Calculated properties

Compound; Symmetry; Case; Functional; Calculated energy band gap [eV]; experiment
AlInP2 (11-20) surface; P3m1; 4.0 Å slab; PBE; 2.08; In0.5Al0.5P (zincblende random alloy, F-43m): smallest direct gap 2.6 eV (film, low-temperature optical absorption)